AgCrTe₂ in R3m, +3% biaxial strain in the (0001) plane by DFT (PBE) => maximum local spin moment 3.123 μB, energy relative to the unstrained structure 8.613 meV/atom, average in-plane normal stress (+ tensile, − compressive) 1.766 GPa
AgNiO₆Si₂ in C2/c by DFT (r2SCAN) => maximum local spin moment 1.740 μB
Ni₇O₁₂Pb in R3̄ by PBE+U => maximum local spin moment 1.720 μB
MnS in Cmc21, on the lattice of MnSe by r2SCAN0 => maximum local spin moment 4.525 μB; vs lab value: unstrained MnS (α, Fm-3m): ordered moment 5 μB (for Mn, 4.2 K)
CrHfN₃Zr in P3m1, +0.75% uniaxial strain along [1-100] by hybrid DFT (HSE06) => maximum local spin moment 2.469 μB
lithium manganese(III) oxide in P1̄ by PBE+U => maximum local spin moment 3.316 μB; vs lab value: LiMnO2 (Pmmn): ordered moment 3.69 μB (for Mn, 11 K, neutron powder diffraction)
AlFeLa₂O₆ in P4/mmm by DFT (r2SCAN) (remark: doubtful) => maximum local spin moment 3.921 μB
Bi2FeAlO6 in R3, +1.5% biaxial strain in the (0001) plane by WC => maximum local spin moment 3.711 μB
CaMg₂Mn₂O₇ in Cmc2₁ by DFT (r2SCAN) => maximum local spin moment 2.890 μB
CoRb₂Se₂ in Ibam by HSE03 (remark: not the ground state) => maximum local spin moment 2.478 μB
Cr₃LuO₁₂V₄ in C2/m by PBE+U => maximum local spin moment 3.710 μB
Ga₅Mn₃V₃ in P6₃/mmc by DFT (PBE) => maximum local spin moment 2.670 μB
RbNiCl3 in P63/mmc, +1% uniaxial strain along [0001] by PBE+U => maximum local spin moment 1.687 μB; vs lab value: unstrained RbNiCl3 (P63/mmc): ordered moment 1.2 μB (for Ni, neutron diffraction)
MnBiSbTe4, sheet by PBE+U => maximum local spin moment 4.561 μB
Cd₂MnTe₃ in Cm, +3% uniaxial strain along [010] by DFT (PBEsol) => maximum local spin moment 4.025 μB, energy relative to the unstrained structure 3.401 meV/atom, longitudinal stress in uniaxial tension (+) or compression (−) 1.163 GPa
cubic perovskite O₃PbV, at 12 GPa by PBE+U (remark: doubtful) => maximum local spin moment 1.188 μB
Ag₆Mn₂Na₈O₉ in P3̄ by DFT (r2SCAN) => maximum local spin moment 4.310 μB
CsMnP3O9 in P-6c2 by DFT (r2SCAN) => maximum local spin moment 4.610 μB
K₂O₁₉V₉ in C2/m by DFT (r2SCAN) => maximum local spin moment 1.430 μB
nickel oxide in R3̄m, +3.6% shear strain between [1-100] and [0001] by vdW-DF => maximum local spin moment 1.317 μB; vs lab value: unstrained NiO (NaCl type, rhombohedrally distorted, R-3m): ordered moment 1.8 μB (for Ni)
Fe₂O₅Rb₆ in Cm by PBE+U => maximum local spin moment 3.660 μB
Br₂Fe₂O₅Sr₃ in I4/mmm, +1.5% biaxial strain in the (001) plane by hybrid DFT (HSE06) (remark: not the ground state) => maximum local spin moment 3.915 μB; vs lab value: unstrained Br2Fe2O5Sr3 (I4/mmm): ordered moment 4.07 μB (for Fe, 2 K, neutron powder diffraction)
Al₂EuSi₂ in P3̄m1, +1% uniaxial strain along [0001] by DFT (PBE) => maximum local spin moment 6.505 μB, energy relative to the unstrained structure 0.462 meV/atom, longitudinal stress in uniaxial tension (+) or compression (−) 0.830 GPa
chromium(III) chloride in P3₂12 by PBE0 => maximum local spin moment 2.786 μB; vs lab value: ordered moment 2.82 μB (for Cr, 4.2 K)
ordered Na₀.₅Li₀.₅MnO₂ in P2 by HSEsol => maximum local spin moment 3.709 μB
Cs₃FeO₃Rb in P1̄ by DFT (r2SCAN) => maximum local spin moment 3.500 μB
S₆SeSn₂TaTeV in P3m1 by HSEsol => maximum local spin moment 1.627 μB
BaFe₂HfO₆ in R3 by PBE+U => maximum local spin moment 4.010 μB
FeO₂Se₂Ta in Cmmm by DFT (PBEsol) (remark: not the ground state) => maximum local spin moment 2.783 μB
olivine-type sodium manganese phosphate by PBE+U => maximum local spin moment 4.650 μB
O₁₀Sr₄TiV₂ in I4/mmm by DFT (r2SCAN) => maximum local spin moment 0.980 μB
Cr₂SbTe in P6̄m2, -2.4% biaxial strain in the (0001) plane by hybrid DFT (HSE06) => maximum local spin moment 3.741 μB